Crystal	Symmetry	Case	measured	Theory	Result
Sr3Hg2	P4/mbm, tetragonal	-	a = 8.883, c = 4.553 Å (crystal structure refinement)	DFT (PBE)	lattice constant a 9.112 Å; lattice constant c 4.492 Å
AlB5N6	P-62m	-	-	PBE+D3(BJ)	lattice constant a 4.527 Å; lattice constant c 6.421 Å; density 2.405 g/cm³; mean distance to the nearest neighbour 1.487 Å; mean distance from Al to its 3 nearest neighbours 1.729 Å
GeSnSTe	Amm2, orthorhombic	-	-	rev-vdW-DF2	lattice constant a 4.208 Å; lattice constant b 4.171 Å; lattice constant c 11.81 Å; density 5.623 g/cm³; mean distance to the nearest neighbour 2.677 Å; mean spacing of the layers 5.906 Å
ScMg2	I41/amd	In substituting for Mg (next to 7 Mg and 7 Sc), 12.5% In	-	DFT (PBE)	lattice constant a 4.509 Å; lattice constant c 27.28 Å; mean distance from the doped site to its 14 nearest neighbours 3.376 Å; change in volume per atom 0.520 %
Sc6InN7	C2/m	-	-	DFT (PBEsol)	lattice constant a 13.86 Å; lattice constant b 3.183 Å; lattice constant c 7.773 Å
InAl2N3	Cmc21, orthorhombic	O replacing N (next to 4 Al), 16.7% O	-	DFT (PBE)	lattice constant a 3.259 Å; lattice constant b 17.43 Å; lattice constant c 5.316 Å; mean distance from the doped site to its 4 nearest neighbours 2.010 Å; change in volume per atom 2.537 %
Ti3S5Se	P3m1, trigonal	Br replacing S (site 2 of 5), 1 in 20	-	PBE+D3(BJ)	lattice constant a 3.387 Å; lattice constant c 17.00 Å; mean distance from the doped site to its 3 nearest neighbours 2.626 Å; change in volume per atom 1.865 %
PtAg3	Pm-3m, cubic	-	-	DFT (PBEsol)	lattice constant a 4.008 Å
GaSc3O6	R-3, rhombohedral	Zr replacing Sc (site 1 of 2), 1 in 12	-	r2SCAN meta-GGA	lattice constant a 5.268 Å; lattice constant c 14.64 Å; mean distance from the doped site to its 6 nearest neighbours 2.116 Å; change in volume per atom 0.844 %
Sn2SiGeC4	P-4m2	-	-	DFT (PBEsol)	lattice constant a 3.347 Å; lattice constant c 9.541 Å
ZrSiC2	P63mc, hexagonal	-	-	DFT (PBE)	lattice constant a 3.314 Å; lattice constant c 11.29 Å; density 4.434 g/cm³; mean distance to the nearest neighbour 1.984 Å; shortest distance between two atoms 1.910 Å
NiFe	C2/m, monoclinic	-	NiFe (tetrataenite, P4/mmm): density 8.28 g/cm³	DFT (PBE)	lattice constant a 4.359 Å; lattice constant b 2.515 Å; lattice constant c 4.382 Å; density 8.393 g/cm³; mean distance to the nearest neighbour 2.515 Å; mean distance from Ni to its 12 nearest neighbours 2.521 Å
In4GaAl2P7	R3m	Zn substituting for In (site 3 of 4), 25% Zn	-	DFT (PBEsol)	lattice constant a 3.981 Å; lattice constant c 68.13 Å; mean distance from the doped site to its 4 nearest neighbours 2.380 Å; change in volume per atom -3.789 %
indium monotelluride	I4/mcm, tetragonal	-	a = 8.437, c = 7.139 Å (TlSe type, tetragonal)	DFT (PBEsol)	lattice constant a 8.305 Å; lattice constant c 7.084 Å
TaNbN	P4/nmm	-	-	DFT (PBEsol)	lattice constant a 3.120 Å; lattice constant c 7.908 Å; density 12.42 g/cm³; mean distance to the nearest neighbour 2.199 Å; shortest distance between two atoms 2.196 Å
tetragonal lanthanum dicarbide	I4/mmm, tetragonal	-	a = 3.939, c = 6.579 Å, density 5.35 g/cm³ (α, tetragonal, X-ray)	DFT (PBEsol)	lattice constant a 3.892 Å; lattice constant c 6.529 Å; density 5.472 g/cm³; mean distance to the nearest neighbour 1.735 Å; shortest distance between two atoms 1.294 Å
TaNbCN	P3m1	P substituting for C (next to 6 Ta), 1 in 8	-	DFT (PBEsol)	lattice constant a 3.144 Å; lattice constant c 10.55 Å; mean distance from the doped site to its 6 nearest neighbours 2.356 Å; change in volume per atom 3.054 %
CsCl-type nickel monoaluminide	-	-	a = 2.881 Å (B2), density 5.86 g/cm³	DFT (PBEsol)	lattice constant a 2.863 Å; density 6.063 g/cm³; mean distance to the nearest neighbour 2.479 Å; shortest distance between two atoms 2.479 Å
ZrMoSi	Fmmm, orthorhombic	-	-	DFT (PBE)	lattice constant a 5.176 Å; lattice constant b 8.447 Å; lattice constant c 9.078 Å; density 7.205 g/cm³; mean distance to the nearest neighbour 2.637 Å; shortest distance between two atoms 2.588 Å
AlIn3SbAs3	R3m	-	-	DFT (PBEsol)	lattice constant a 8.610 Å; lattice constant c 10.58 Å
InGaSb2	Cm	-	-	DFT (PBE)	lattice constant a 6.430 Å; lattice constant b 5.824 Å; lattice constant c 6.393 Å; density 6.761 g/cm³; mean distance to the nearest neighbour 2.900 Å; β of the conventional cell 118.6 °
ZnS	Cm	-	-	DFT (PBEsol)	lattice constant a 6.558 Å; lattice constant b 3.786 Å; lattice constant c 21.81 Å
Hf4C3N	R-3m, rhombohedral	-	-	DFT (PBEsol)	lattice constant a 3.242 Å; lattice constant c 31.69 Å
Ta2CN	Imm2	-	-	DFT (PBEsol)	lattice constant a 2.977 Å; lattice constant b 11.42 Å; lattice constant c 5.144 Å; density 14.73 g/cm³; mean distance to the nearest neighbour 2.227 Å; shortest distance between two atoms 2.224 Å
calcium carbide-II	-	P replacing C, 1 in 16	-	r2SCAN meta-GGA	lattice constant a 6.640 Å; lattice constant b 4.235 Å; lattice constant c 7.275 Å; mean distance from the doped site to its nearest neighbour 1.610 Å; change in volume per atom 1.589 %
Mo8S4AsTe11	P3m1, trigonal	-	-	r2SCAN+rVV10	lattice constant a 6.874 Å; lattice constant c 13.57 Å
SnGeSb4Te8	R-3m	As substituting for Te (site 4 of 4), 4.17% As	-	rev-vdW-DF2	lattice constant a 4.307 Å; lattice constant c 81.50 Å; mean distance from the doped site to its 6 nearest neighbours 2.884 Å; change in volume per atom -1.933 %
W3Mo	Immm, orthorhombic	-	-	DFT (PBEsol)	lattice constant a 3.147 Å; lattice constant b 4.456 Å; lattice constant c 8.900 Å; density 17.23 g/cm³; mean distance to the nearest neighbour 2.725 Å; shortest distance between two atoms 2.725 Å
SnSiO4	P21212	-	-	r2SCAN meta-GGA	lattice constant a 4.364 Å; lattice constant b 4.913 Å; lattice constant c 5.424 Å; density 6.019 g/cm³; mean distance to the nearest neighbour 1.822 Å; shortest distance between two atoms 1.771 Å
HfZr3CN3	R3m, rhombohedral	-	-	r2SCAN meta-GGA	lattice constant a 3.253 Å; lattice constant c 31.93 Å
Al3B2P2As3	R3m, rhombohedral	-	-	DFT (PBE)	lattice constant a 3.726 Å; lattice constant c 46.57 Å
InAlP2	P3m1	-	-	DFT (PBEsol)	lattice constant a 3.999 Å; lattice constant c 6.586 Å